With vdW-DF-C09, we obtain for SnGeSi (space group C2) a volume of 26.0 A^3/atom.
With PET-OMAD-S (machine-learned potential), we obtain for Al$_2$Ga$_3$As$_4$Sb (space group Imm2) a volume of 23.9 A^3/atom.
Calculations on Ti4CS (space group F222) with SCAN yield a volume of 15.2 A^3/atom.
Calculations on cubic mercury(II) telluride (space group F$\bar{4}$3m) with LDA yield a volume of 33.9 A^3/atom. Experimentally, HgTe (F-43m) has a volume of 33.50 Å³/atom (diffraction).
With PBEsol, we obtain for TaCr$_3$CN$_3$ (space group P3m1) a volume of 8.7 A^3/atom.
Calculations on dhcp aluminium (space group P6$_3$/mmc) with PET-OMAD-S (machine-learned potential) yield a volume of 16.2 A^3/atom. In experiments on Al (Fm-3m), the volume is 16.60 Å³/atom (diffraction).
With LDA, we obtain for γ-trigermanium tetranitride a volume of 9.6 A^3/atom.
With MACE-MPA-0 (machine-learned potential), we obtain for caesium nickel chloride (space group P6$_3$/mmc) a volume of 28.3 A^3/atom. Experiment gives CsNiCl3 (P63/mmc) a volume of 25.93 Å³/atom (100 K, diffraction).
Calculations on LaLuO3 (space group Pnma) with MACE-MPA-0 (machine-learned potential) yield a volume of 14.6 A^3/atom.
With MACE-MPA-0 (machine-learned potential), we obtain for TiWAl6 (space group C2/m) a volume of 14.9 A^3/atom.
With PBE+U, we obtain for Sr2TiSnO6 (space group Fm-3m) a volume of 13.1 A^3/atom.
Calculations on Ga$_2$In$_2$SSe$_3$ (space group P3m1) with PBE+D3(BJ) yield a volume of 26.3 A^3/atom.
Calculations on GaAgKCsF$_6$ (space group F$\bar{4}$3m) with SevenNet-0 (machine-learned potential) yield a volume of 17.2 A^3/atom.
With PBE+D3, we obtain for Bi$_4$Hg$_2$Sr$_3$Ba (space group Cm) a volume of 37.4 A^3/atom.
With PBE+D3(BJ), we obtain for gamma-indium(II) selenide a volume of 29.3 A^3/atom.
With Stillinger-Weber (force field), we obtain for Hg$_2$Cd$_2$TeSe$_3$ (space group P3m1) a volume of 29.3 A^3/atom.
Calculations on delafossite CoPtO$_2$ with PBE yield a volume of 10.5 A^3/atom.
With PET-OMat-S (machine-learned potential), we obtain for ZnV$_3$Zr$_2$ (space group R$\bar{3}$m) a volume of 16.7 A^3/atom.
With rigid-ion Morse (force field), we obtain for ordered Zr$_{0.5}$Ti$_{0.5}$O$_2$ (space group Pmn2$_1$) a volume of 19.3 A^3/atom.
Calculations on Ta2GeSe (space group Imm2) with WC yield a volume of 17.5 A^3/atom.
Calculations on In$_6$SbAs$_2$P$_3$ (space group P31m) with r2SCAN yield a volume of 28.1 A^3/atom.
With r2SCAN, we obtain for BiCdS$_2$Br (space group C2/m) a volume of 25.4 A^3/atom. In experiments on BiCdS2Br (C2/m), the volume is 24.94 Å³/atom (293 K, diffraction).
Calculations on ordered PdSn$_{0.5}$Ge$_{0.5}$ (space group Pmn2$_1$) with LDA yield a volume of 17.0 A^3/atom.
With PBEsol, we obtain for LuMg$_4$RbSb$_4$ (space group P2/m) a volume of 28.8 A^3/atom.
With r2SCAN, we obtain for V$_3$NbSe$_8$ (space group C2/m) a volume of 20.4 A^3/atom.
With r2SCAN, we obtain for MgSi (space group P-1) a volume of 18.8 A^3/atom.
Calculations on ordered Mg$_{0.5}$Hg$_{0.5}$Te (space group P$\bar{4}$m2) with PBEsol yield a volume of 33.9 A^3/atom.
With PBE, we obtain for YLa (space group R3m) a volume of 34.7 A^3/atom.
With LDA, we obtain for Si$_3$Ge$_2$C$_3$ (space group Fmm2) a volume of 13.1 A^3/atom.
Calculations on ordered Sn$_{0.5}$Ge$_{0.5}$ (space group I$\bar{4}$m2) with GFN1-xTB (tight binding) yield a volume of 28.3 A^3/atom.
With LDA, we obtain for Co3Pd4 (space group C2/m) a volume of 12.6 A^3/atom.
With PBEsol, we obtain for ScTaPt2 (space group Amm2) a volume of 16.8 A^3/atom.